ScGaN2 (space group R-3m), (10-10) surface, 3.6 Å film by DFT (r2SCAN) → calculated lowest direct band-gap energy E$_{dir}$ 1.561 eV
ordered In$_{0.5}$Ga$_{0.5}$N (110) surface (space group I-42d), slab thickness = 6.8 Å by RPBE → calculated lowest direct band-gap energy E$_{dir}$ 1.177 eV [expt.: In0.5Ga0.5N (alloy, wurtzite, P63mc): band gap = 1.75 eV (film, 295 K, optical absorption)]